Calculated properties

rhombohedral BaTiS₃ (barium titanium sulfide) in R3m | LDA | shear modulus (VRH average) 35.62 GPa | E_Hill 93.02 GPa | relative total energy (Amm2 phase taken as zero) -0.46 meV per atom | Poisson's ratio ν_H in the Hill approximation 0.306 | longitudinal sound speed in the polycrystalline material 5.361 km/s | speed of sound (shear waves, polycrystal) 2.837 km/s
monoclinic ordered Hf₀.₅Zr₀.₅N in C2/m, under biaxial strain of +2.4% in the (010) plane | PBE | calculated band gap E_g 0.00 eV
Ga2AlN3 in Cm, -1.5% uniaxial strain along [100] | PBE | calculated smallest valence-to-conduction band gap at the same k-point 2.348 eV [measured: Ga2AlN3 (alloy, P63mc): band gap = 4.09 eV (film, photoluminescence peak)]
monoclinic Cu₃GeO₄ in C2/m, in the unit cell of Sn₃GeO₄ | PBE+U | average DOS within approximately ±0.4 eV of the Fermi level 0.369 states/eV per atom
HfTi3O8 in Cm | PBEsol (remark: doubtful) | m_e* 2.51 m_e
monoclinic NiCoGeSi in P2₁/m, under biaxial strain of +1% in the (010) plane | revPBE | average DOS within approximately ±0.2 eV of the Fermi level 0.426 states/eV per atom | elastic strain energy 0.910 meV per atom | ⟨σ_∥⟩ (tension positive) 0.998 GPa
tetragonal ordered ZnS₀.₅Se₀.₅ in P4̄m2 | PBEsol | relative total energy (P3m1 phase taken as zero) -3.23 meV per atom
monoclinic Sn₂CdMgO₄ in Pm | mBJ | m_e* 0.52 m_e
tetragonal SnSrBr₄ in P4/nmm, external pressure of 3 GPa | PBE0@PBE | calculated band gap E_g 3.89 eV
trigonal SnHf₂O₆ in P3̄m1, external pressure of 5 GPa | PET-MAD-S 1.6+D3(BJ) (machine-learned potential) | lowest zone-centre optic mode frequency (negative when imaginary) 89.66 cm-1
rhombohedral Co₆Nb₇ in R3̄m | LDA | average DOS within approximately ±0.4 eV of the Fermi level 1.119 states/eV per atom
IrCo2NiAl4 in Pmm2 | PBEsol | volume 12.0 A^3/atom
rhombohedral MgCs₂S₂O₆ in R3̄m | HSE06@PBE | calculated band gap E_g 6.30 eV
tetragonal SnZn₄SiO₈ in I4̄, under biaxial strain of -1.5% in the (110) plane | rigid-ion Morse (force field) (remark: without LO-TO splitting) | highest phonon wavenumber at q = 0 (without LO–TO splitting) 858 cm-1
half-Heusler NiHfSi, +2.25% uniaxial deformation along [001], cell otherwise fixed | RPBE | lowest zone-centre optic mode frequency (negative when imaginary) 225.8 cm-1
NbAsP in Cm, -1.5% uniaxial strain along [010] | SevenNet-0 (machine-learned potential) | elastic strain energy 0.900 meV per atom | tension-positive uniaxial stress -1.078 GPa
rhombohedral Ga₃In₂PSb₄ in R3m, under biaxial strain of -3% in the (101̄0) plane | PET-MAD-S 1.6 (machine-learned potential) | elastic strain energy 16.43 meV per atom | ⟨σ_∥⟩ (tension positive) -3.026 GPa
monoclinic MoWHf₂N₄ in C2/m, +2.4% [010] uniaxial strain | PBEsol | average DOS within approximately ±0.2 eV of the Fermi level 0.258 states/eV per atom | elastic strain energy 7.802 meV per atom | tension-positive uniaxial stress 9.716 GPa
WC-type MoN in P-6m2 | PBE | average DOS within approximately ±0.2 eV of the Fermi level 0.540 states/eV per atom | average electron speed at the Fermi level 6.324 10⁵ m/s
orthorhombic CuPt₂Fe in Pmmm | CHGNet 0.3.0 (machine-learned potential) | volume 14.0 A^3/atom
zinc-blende GaN in F-43m, at 3 GPa | MS2 | volume 11.7 A^3/atom [measured: GaN (P63mc) at ambient pressure: volume = 11.52 Å³/atom (diffraction)]
tetragonal ordered Mg₀.₆Zn₀.₄O in I4/mmm | PBEsol | cell parameter a 2.999 angstrom | c lattice constant 21.15 angstrom | calculated density 4.952 g cm⁻³ | mean NN distance 2.109 angstrom
tetragonal TaK₃O₈ in I4̄2m, under biaxial strain of -1.6% in the (001) plane | PBEsol | m_e* 1.53 m_e
orthorhombic CuAg₅Sb₂ in Pmm2 | PBE | volume 19.1 A^3/atom